We ran r2SCAN+rVV10 on the L12 AlFe3 (111) surface (Pm-3m, no. 221) (6.2 Å thick layer) and found that its work function is 4.87 eV.
When the (001) surface of Pd4Se (P-421c) (11.3 Å film) is calculated with r2SCAN+rVV10, the work function is 4.78 eV.
When the C1 Hf3 N1 Zr1 (010) surface (Amm2, no. 38) (3.8 Å thick layer) is calculated with DFT-PBEsol, the work function is 3.74 eV.
We ran rev-vdW-DF2 on the hcp Pb (10-10) surface (P63/mmc, no. 194) (12.0 Å thick layer) and found that its work function is 3.97 eV. In experiments on Pb (Fm-3m), the work function is 4.2 eV.
We ran DFT (LDA) on the Al1 N3 Sc2 (001) surface (Immm, no. 71) (4.6 Å thick layer) and found that its work function is 3.55 eV.
When the MnP-type NiSi (001) surface (Pnma, no. 62) (11.3 Å thick layer) is calculated with DFT-PBE, the work function is 4.46 eV. Experiment gives NiSi (Pnma) a work function of 4.84 eV.
When the Bi1 Mn2 Sb1 (11-20) surface (P-6m2, no. 187) (6.3 Å thick layer) is calculated with PW91, the work function is 4.23 eV.
When the (001) surface of CoS2 (Pa-3) (10.8 Å film) is calculated with DFT-PBE, the work function is 4.77 eV.
We ran DFT (LDA) on the (100) surface of ZrNiSi2 (Pmn21) (5.8 Å film) and found that its work function is 4.18 eV.
When the Ge2 Pd1 Pt1 (010) surface (Pmn21, no. 31) (17.2 Å thick layer) is calculated with DFT-PBE, the work function is 4.45 eV.
We ran DFT-PBEsol on an ultrathin sheet of S1 Se5 Sn2 Ta1 (remark: doubtful) and found that its work function is 5.69 eV.
When the Ag2 Sc1 (001) surface (I4/mmm, no. 139) (13.5 Å thick layer) is calculated with optB88-vdW, the work function is 4.34 eV.
We ran DFT-PBE on the O4 Ti1 V1 (100) surface (Cmmm, no. 65) (13.0 Å thick layer) and found that its work function is 5.68 eV.
When an ultrathin sheet of Cu1 O2 Sn1 (P4mm, no. 99) (3-layer) is calculated with optB86b-vdW (remark: doubtful), the work function is 5.40 eV.
When Sn(Bi) in a sheet of Bi1 S1 Sb1 Te2 (1-in-4 replacement) is calculated with DFT-PBEsol, the work function is 4.92 eV.
We ran DFT (LDA) on a thin (101)-oriented layer of Cu1 Th2 (around 9 angstroms thick, outermost copper swapped out for zinc) and found that its work function is 3.61 eV.
When the 3R-CuInO2 (10-10) surface (3.9 Å thick layer) is calculated with revPBE+D3(BJ), the work function is 5.50 eV.
When a thin (111)-oriented layer of B1 Be2 (around 11 angstroms thick, outermost beryllium swapped out for titanium) is calculated with DFT-PBE, the work function is 3.83 eV.
When the fluorite-type CoSi2 (111) surface (15.3 Å thick layer) is calculated with PW91, the work function is 5.13 eV. In the lab, CoSi2 (Fm-3m) shows a work function of 4.4 eV (approximate mid-value of reported values).
When a thin (10-10)-oriented layer of Ca1 Ga2 (around 8 angstroms thick, outermost gallium swapped out for tin) is calculated with DFT-PBEsol, the work function is 4.58 eV.
When the O1 Ti1 (11-20) surface (P-6m2, no. 187) (7.0 Å thick layer) is calculated with DFT-PBEsol, the work function is 3.79 eV. Experiment gives O1 Ti1 (phase not stated) a work function of 4.7 eV (photoemission spectroscopy).
We ran DFT (LDA) on the C1 N3 Ti4 (110) surface (P4/mmm, no. 123) (10.7 Å thick layer) and found that its work function is 3.45 eV.
We ran DFT-PBE on a (0001) film of Ag (about 7 Å thick, with Pd for the outermost Ag) and found that its work function is 5.34 eV.
We ran DFT (LDA) on the Al2 C1 N1 Ti4 (10-10) surface (P-3m1, no. 164) (5.2 Å thick layer) and found that its work function is 4.25 eV.
When the Al1 Cu3 (010) surface (P21/m, no. 11) (8.1 Å thick layer) is calculated with PBE+D3, the work function is 4.33 eV.
When the Al2 Ru1 (100) surface (I4/mmm, no. 139) (6.2 Å thick layer) is calculated with DFT-PBEsol, the work function is 4.41 eV.
We ran DFT-r2SCAN on the Ni3 Sn4 (110) surface (C2/m, no. 12) (3.8 Å thick layer) and found that its work function is 4.49 eV.
We ran optB88-vdW on the (010) surface of Ca2SnGe (Amm2) (9.4 Å film) and found that its work function is 2.80 eV.
When the D023 ZrAl3 (100) surface (4.0 Å thick layer) is calculated with DFT-r2SCAN, the work function is 3.94 eV. Experimentally, ZrAl3 (phase not stated) has a work function of 3.31 eV (1400 K, approximate).
When the Al2 Ni1 Pt1 (100) surface (Pmn21, no. 31) (4.1 Å thick layer) is calculated with DFT-PBEsol, the work function is 4.77 eV.
When an ultrathin sheet of PbO-type FeTe (3-layer) is calculated with DFT (LDA), the work function is 4.58 eV. Experimentally, FeTe (P4/nmm) has a work function of 4.43 eV (film, 10 layers, (001) face, UPS).
We ran DFT-PBEsol on a thin (0001)-oriented layer of Ir1 Ru1 (~9 Å slab cut parallel to {0001} of the hexagonal parent structure, with Co occupying the outermost Ir sites) and found that its work function is 4.73 eV.